defect chalcopyrite ZnAl2Se4 / PBEsol / volume 23.6 Å³/atom; vs measured: volume = 23.58 Å³/atom (diffraction)
hexagonal ScAuGe [P63mc], -3% biaxial strain parallel to (0001) / AM05 / volume 17.6 Å³/atom; vs measured: unstrained ScAuGe (P63mc): volume = 18.34 Å³/atom (diffraction)
tetragonal Cd2SSe [P-4m2] / PBE / volume 28.1 Å³/atom
NaCl-type BaS, -0.75% biaxial strain parallel to (111) / r2SCAN / volume 32.8 Å³/atom; vs measured: unstrained BaS (Fm-3m): volume = 32.58 Å³/atom (diffraction)
W [Im-3m], -1% biaxial strain in the (001) plane / GFN1-xTB (tight binding) / volume 16.9 Å³/atom; vs measured: unstrained W (Im-3m): volume = 15.85 Å³/atom (diffraction)
rhombohedral Hf2CB [R-3m] / optB88-vdW / volume 13.3 Å³/atom
rock-salt ScN [Fm-3m] / PBEsol / volume 11.2 Å³/atom; vs measured: volume = 10.94 Å³/atom (diffraction)
trigonal MgCdS2 [P3m1] / PBEsol+D3(BJ) / volume 23.0 Å³/atom